Calculated properties

## Cd3HgSTe3 (space group Pmm2)
PBEsol results
shear modulus (Hill average): 14.18 GPa
Young's modulus (Hill average): 38.46 GPa

## HfSe2 (space group Pa-3)
CHGNet 0.3.0+D3(BJ) (machine-learned potential) results
shear modulus (Hill average): 26.01 GPa
Young's modulus (Hill average): 73.23 GPa
energy relative to the octahedral (1T) structure: 115.1 meV/atom
Poisson's ratio (Hill average): 0.408
longitudinal speed of sound in a polycrystal: 4.572 km/s
transverse speed of sound in a polycrystal: 1.804 km/s

## SnSi3 (space group P-4m2), at the lattice parameters of GeSi3
SevenNet-l3i5 (machine-learned potential) results
shear modulus (Hill average): 26.63 GPa
Young's modulus (Hill average): 73.50 GPa
elastic constant C11: 151.2 GPa
elastic constant C12: 79.84 GPa
elastic constant C13: 84.89 GPa
elastic constant C33: 121.3 GPa

## In3SbS3 (space group R3c)
PET-OMAD-S (machine-learned potential) results
shear modulus (Hill average): 20.25 GPa
Young's modulus (Hill average): 52.85 GPa
elastic constant C11: 79.77 GPa
elastic constant C12: 24.98 GPa
elastic constant C13: 33.27 GPa
elastic constant C33: 64.18 GPa

## Ru4GeSi3 (space group Pm)
SevenNet-l3i5 (machine-learned potential) results
shear modulus (Hill average): 70.27 GPa
Young's modulus (Hill average): 189.2 GPa

## half-Heusler ScPdSb (space group F-43m)
PET-OMat-S (machine-learned potential) results
shear modulus (Hill average): 49.34 GPa
Young's modulus (Hill average): 127.4 GPa
elastic constant C11: 151.9 GPa
elastic constant C12: 76.85 GPa
elastic constant C44: 59.27 GPa
Poisson's ratio (Hill average): 0.291

## YLuTa2O8 (space group P2)
SevenNet-l3i5 (machine-learned potential) results
shear modulus (Hill average): 46.81 GPa
Young's modulus (Hill average): 117.2 GPa
Poisson's ratio (Hill average): 0.251
longitudinal speed of sound in a polycrystal: 4.135 km/s
transverse speed of sound in a polycrystal: 2.383 km/s
elastic Debye temperature: 338.1 K

## Ga4PN3 (space group P-43m)
PBEsol results
shear modulus (Hill average): 80.83 GPa
Young's modulus (Hill average): 204.9 GPa
elastic constant C11: 216.9 GPa
elastic constant C12: 111.8 GPa
elastic constant C44: 107.9 GPa
Poisson's ratio (Hill average): 0.268

## Sn3Si3N8 (space group Pm)
PET-OMat-S (machine-learned potential) results
shear modulus (Hill average): 56.86 GPa
Young's modulus (Hill average): 149.1 GPa
Poisson's ratio (Hill average): 0.311
Vickers hardness (empirical estimate): 8.586 GPa
longitudinal speed of sound in a polycrystal: 6.560 km/s
transverse speed of sound in a polycrystal: 3.433 km/s

## Sc2InYN4 (space group P4/mmm)
SevenNet-0 (machine-learned potential) results
shear modulus (Hill average): 94.04 GPa
Young's modulus (Hill average): 240.4 GPa
elastic constant C11: 310.4 GPa
elastic constant C12: 102.9 GPa
elastic constant C13: 126.3 GPa
elastic constant C33: 292.1 GPa

## Li2NiP2O7 (space group Imma)
PET-OMat-S (machine-learned potential) results
shear modulus (Hill average): 19.00 GPa
Young's modulus (Hill average): 47.24 GPa
Poisson's ratio (Hill average): 0.243
longitudinal speed of sound in a polycrystal: 4.583 km/s
transverse speed of sound in a polycrystal: 2.670 km/s
elastic Debye temperature: 377.0 K

## CaZn5 (space group P6/mmm)
CHGNet 0.3.0 (machine-learned potential) results
shear modulus (Hill average): 17.20 GPa
Young's modulus (Hill average): 47.19 GPa
elastic constant C11: 79.10 GPa
elastic constant C12: 44.00 GPa
elastic constant C13: 52.52 GPa
elastic constant C33: 105.2 GPa

## CuAu-ordered Ga2AsSb (space group P-4m2)
PET-OMat-S (machine-learned potential) results
shear modulus (Hill average): 32.83 GPa
Young's modulus (Hill average): 81.19 GPa
elastic constant C11: 100.2 GPa
elastic constant C12: 18.50 GPa
elastic constant C13: 35.87 GPa
elastic constant C33: 81.13 GPa

## Sc3MnBC3 (space group Cm)
SevenNet-0 (machine-learned potential) results
shear modulus (Hill average): 61.85 GPa
Young's modulus (Hill average): 159.8 GPa

## Mn2HfSnO6 (space group R3)
MACE-MPA-0 (machine-learned potential) results
shear modulus (Hill average): 67.59 GPa
Young's modulus (Hill average): 179.3 GPa
elastic constant C11: 287.6 GPa
elastic constant C12: 145.5 GPa
elastic constant C13: 123.5 GPa
elastic constant C33: 215.2 GPa

## SnGeTe2 (space group Pmc21)
rVV10 results
shear modulus (Hill average): 12.09 GPa
Young's modulus (Hill average): 31.12 GPa
Poisson's ratio (Hill average): 0.287

## SiSe2 (space group Ibam), at the lattice parameters of SiS2
PBE+D3(BJ) results
shear modulus (Hill average): 10.65 GPa
Young's modulus (Hill average): 28.46 GPa

## TaNbC (space group P2/m)
PET-OMat-S (machine-learned potential) results
shear modulus (Hill average): 100.2 GPa
Young's modulus (Hill average): 261.2 GPa
Poisson's ratio (Hill average): 0.303
longitudinal speed of sound in a polycrystal: 5.624 km/s
transverse speed of sound in a polycrystal: 2.992 km/s
elastic Debye temperature: 411.7 K

## rock-salt YAs (space group Fm-3m)
SevenNet-0 (machine-learned potential) results
shear modulus (Hill average): 34.55 GPa
Young's modulus (Hill average): 89.46 GPa
elastic constant C11: 144.2 GPa
elastic constant C12: 36.79 GPa
elastic constant C44: 25.52 GPa
Poisson's ratio (Hill average): 0.295

## MnFe2Ni3 (space group C2/m)
MACE-MPA-0 (machine-learned potential) results
shear modulus (Hill average): 81.13 GPa
Young's modulus (Hill average): 206.4 GPa
Poisson's ratio (Hill average): 0.272
longitudinal speed of sound in a polycrystal: 5.592 km/s
transverse speed of sound in a polycrystal: 3.128 km/s
elastic Debye temperature: 460.1 K

## LiIn5Te8 (space group C2)
PET-OMat-S+D3(BJ) (machine-learned potential) results
shear modulus (Hill average): 13.48 GPa
Young's modulus (Hill average): 34.33 GPa

## zinc-blende GaP
PBE results
shear modulus (Hill average): 51.28 GPa
Young's modulus (Hill average): 125.2 GPa
elastic constant C11: 123.1 GPa
elastic constant C12: 50.49 GPa
elastic constant C44: 64.64 GPa
experiment: shear modulus = 55.3 GPa (isotropic average of measured elastic constants), Young's modulus = 142.9 GPa (zincblende, isotropic polycrystal average), C11 = 141 GPa, C12 = 62.53 GPa (single crystal, 300 K), C44 = 70.47 GPa (single crystal, 300 K)

## Cd5Zn3S7Se (space group R3m)
Stillinger-Weber (force field) results
shear modulus (Hill average): 39.04 GPa
Young's modulus (Hill average): 99.20 GPa
elastic constant C11: 129.3 GPa
elastic constant C12: 44.13 GPa
elastic constant C13: 42.35 GPa
elastic constant C33: 131.9 GPa

## TiSiO4 (space group F-43m)
PBEsol results
shear modulus (Hill average): 25.66 GPa
Young's modulus (Hill average): 71.70 GPa
elastic constant C11: 138.6 GPa
elastic constant C12: 104.6 GPa
elastic constant C44: 33.87 GPa